{"compound": "Cu3AsS4", "space_group": "P-43m, no. 215", "lab value": "Cu3AsS4 (Pmn21): band gap 1.24 eV", "method": "r2SCAN", "remark": "doubtful: the gap is so narrow that the bands may be crossed or inverted", "theoretical band-gap energy [eV]": 0.10}
{"compound": "B4N3P", "space_group": "Imm2, no. 44", "method": "PBE+D3(BJ)", "theoretical band-gap energy [eV]": 0.43}
{"compound": "ZrFe2PbO6", "space_group": "R3, no. 146", "method": "HSE03", "theoretical band-gap energy [eV]": 2.52}
{"compound": "HfCrSb2", "space_group": "P-3m1", "system": "on the lattice of TiCrSb2", "method": "PBE", "theoretical band-gap energy [eV]": 0.00}
{"compound": "orthorhombic stannous selenide", "space_group": "Pnma, no. 62", "system": "uniaxial strain ∥ [010]: +0.75%", "lab value": "unstrained SnSe (Pnma): band gap 0.9 eV (indirect)", "method": "PBE0@PBE", "remark": "doubtful: the k-points may have missed a band edge, or a crossing of bands", "theoretical band-gap energy [eV]": 1.76}
{"compound": "ordered Al0.75In0.25N", "space_group": "I4/mmm, no. 139", "system": "uniaxial strain ∥ [001]: +2.4%", "method": "AM05", "theoretical band-gap energy [eV]": 1.94}
{"compound": "h-BN", "space_group": "P63/mmc", "system": "-3% biaxial strain in the (0001) plane", "lab value": "unstrained BN (hexagonal, P63/mmc): band gap 6.4 eV (approximate)", "method": "GW (G0W0@PBE)", "theoretical band-gap energy [eV]": 5.44}
{"compound": "Mo5Nb", "space_group": "Cmmm, no. 65", "system": "(001)-plane biaxial strain: +2%", "method": "RPBE", "theoretical band-gap energy [eV]": 0.00}
{"compound": "PbFCl", "space_group": "P63/mmc", "lab value": "PbFCl (P4/nmm): band gap 5.2 eV (single crystal, reflection spectroscopy)", "method": "PBEsol", "theoretical band-gap energy [eV]": 3.25}
{"compound": "AlB3N4", "space_group": "Imm2", "system": "at 1.5 GPa", "method": "PBE+D3(BJ)", "theoretical band-gap energy [eV]": 2.28}
{"compound": "Sb2SeTe2", "system": "two-dimensional crystal, strained +3% along both in-plane axes", "method": "PBE+D3(BJ)", "theoretical band-gap energy [eV]": 0.58}
{"compound": "In3Ga2AlP6", "space_group": "Cm", "system": "+2% uniaxial strain along [100], other dimensions held", "method": "PBE0@PBE", "theoretical band-gap energy [eV]": 2.17}
{"compound": "ordered GaTe0.25Se0.375S0.375", "space_group": "P3m1, no. 156", "method": "r2SCAN+rVV10", "theoretical band-gap energy [eV]": 0.63}
{"compound": "ilmenite-type manganese metastannate", "system": "(0001)-plane biaxial strain: -1.5%", "method": "LDA", "theoretical band-gap energy [eV]": 0.16}
{"compound": "BiCl3", "space_group": "C2/m", "method": "HSE06@PBE", "theoretical band-gap energy [eV]": 4.02}
{"compound": "h-tungstia", "space_group": "P6/mmm, no. 191", "system": "at p = 8 GPa", "lab value": "WO3 (P6/mmm): band gap 2.81 eV (nanostructure, UV-vis diffuse reflectance)", "method": "HSE06", "theoretical band-gap energy [eV]": 1.75}